Computed values

Within r²SCAN, BaGe2O4 (P21/c) is found to have a theoretical density of 4.65 g/cm^3, an energy above the convex hull of competing phases of 44 meV/atom and a cohesive energy of 5.17 eV/atom. Within r²SCAN, V5Sn2Sb (I4/mcm) is found to have a cell volume per atom of 18 Å3/atom. NiPdF4 (P2/c) was studied in r2SCAN+U, where its maximum atomic magnetic moment μ_max equals 1.72 μ_B, its magnetization equals 0.00 T and its FM stabilisation energy against the most favourable competing order equals -46 meV per magnetic atom. The (331) face of D03-ordered Fe3Al was studied in r²SCAN, where its electron work function equals 4.3 eV. PtIr2O6 (R-3m) was studied in r²SCAN, where its theoretical density equals 10.24 g/cm^3, its energy above the convex hull of competing phases equals 221 meV/atom, its cohesive energy equals 4.73 eV/atom and its N(EF) equals 0.42 per eV per atom. RbRaAs (F-43m) was studied in r²SCAN, where its αV/3 at 300 K (r2SCAN, full QHA) equals 20.5 ppm/K and its proportion of the positive part of the thermal expansion coefficient α at 300 K cancelled by phonons with Grüneisen parameter γ < 0, from the r2SCAN functional equals 1 %. Within r²SCAN, the (101) face of Fe3CoAl4 (I4/mmm) is found to have an E_surf of 2.0 J/m2. Lu2RuO5 (P21/c) was studied in r²SCAN, where its magnetization M equals 0.0 μB/atom. Measurements on CuS2 (P21) find a volume of 15.50 Å³/atom (293 K, diffraction). Within r²SCAN, CuS2 (C2/m) is found to have a cell volume per atom of 17 Å3/atom. Measurements on LaAs (Fm-3m) find a cohesive energy of 1039 kJ/mol (heats of formation). Within r2SCAN+rVV10, NaCl-type LaAs is found to have a theoretical density of 6.03 g/cm^3, an energy above the convex hull of competing phases of -270 meV/atom, a cohesive energy of 5.48 eV/atom and a N(EF) of 0.02 per eV per atom. Measurements on MnO (cubic, Fm-3m) find a bulk modulus of 154 GPa (polycrystal, 293 K). MnO (P63/mmc) was studied in r2SCAN+U, where its bulk modulus B0 equals 160 GPa. Within r2SCAN+rVV10, ScTi3Sb4 (R-3m) is found to have a cell volume per atom of 21 Å3/atom.